DFT results

According to r²SCAN, a Ca$_{2}$ZnSi$_{2}$O$_{7}$(111) slab [P$\bar{4}$2$_{1}$m, no. 113] has a surface energy γ of 1.15 J m⁻². At the r²SCAN level, a Pt$_{3}$P$_{2}$(141) slab [Ibam, no. 72] shows a surface energy γ of 1.01 J m⁻². According to r²SCAN+U ΔSCF, scaled to measurement, KAlF$_{4}$ [P4/mbm, no. 127] has an energy of the first 4f → 5d absorption band of Eu²⁺ of 3.32 eV and a 5d → 4f emission energy E$_{em}$ of Eu²⁺ of 2.98 eV. At the r²SCAN+rVV10 level, the (0001) surface of CsNaBC3 [R-3m] (another cut) shows a surface energy γ of 0.12 J m⁻². According to r²SCAN, Cu$_{2}$ZrSn [P6$_{3}$/mmc, no. 194] has a net magnetic moment μ of 0.00 μ_B/atom. At the GGA-PBEsol level, Ba$_{3}$SiO$_{5}$ [I4/mcm, no. 140] shows a volume per atom of 16.2 Å3/atom. Experimentally, it has a volume of 16.62 Å³/atom (diffraction). At the the study of a defect (r²SCAN, against HSE06's band edges) level, a hydrogen interstitial defect in YAgTe$_{2}$ [P3m1, no. 156] shows an E$_{form}$ (mid-gap Fermi level, growth conditions favoring the defect) of 1.59 eV. At the r²SCAN level, ferruccite (NaBF$_{4}$) shows a net magnetic moment μ of 0.00 μ_B/atom. At the r²SCAN+rVV10 level, a ScNbN$_{2}$Br$_{2}$(010) slab [P2/c, no. 13] shows a surface energy γ of 0.12 J m⁻². According to r²SCAN+rVV10, Ti2CdC [P63/mmc] has a ΔH$_{f}$ of -0.64 eV per atom. According to r²SCAN, cubic K$_{2}$SnBr$_{6}$ [Fm$\bar{3}$m, no. 225] has a volume per atom of 33.4 Å3/atom. According to r²SCAN, KPrO$_{2}$ [R$\bar{3}$m, no. 166] has a volume per atom of 18.1 Å3/atom. As measured, KPrO2 (R-3m) has a volume of 17.83 Å³/atom (diffraction). At the the study of doping limits (r²SCAN, against HSE06's band edges) level, Cu5In2Al3O10 [P-1] shows a p-type pinning level E$_{pin}$ − E$_{VBM}$ of -0.51 eV and an n-type doping limit below the conduction band minimum of 0.72 eV. At the r²SCAN level, LuAlO$_{3}$ [R$\bar{3}$, no. 148] shows a volume per atom of 10.9 Å3/atom. At the a learned potential, on a structure that the potential relaxed and DFT didn't level, Ti3Ta2Cu2C3 [R3m] shows a mean atomic volume of the structure optimised with a machine-learned potential and not with DFT of 12.64 Å3/atom, an E$_{f}$ (MLIP energy and geometry, not DFT-relaxed) of -0.569 eV per atom and an energy relative to competing phases from a machine-learning potential, on a geometry optimized with the potential but not with DFT of 60 meV/atom. According to r²SCAN, Th$_{2}$Rh$_{2}$In [P4/mbm, no. 127] has a ΔH$_{f}$ of -0.93 eV per atom.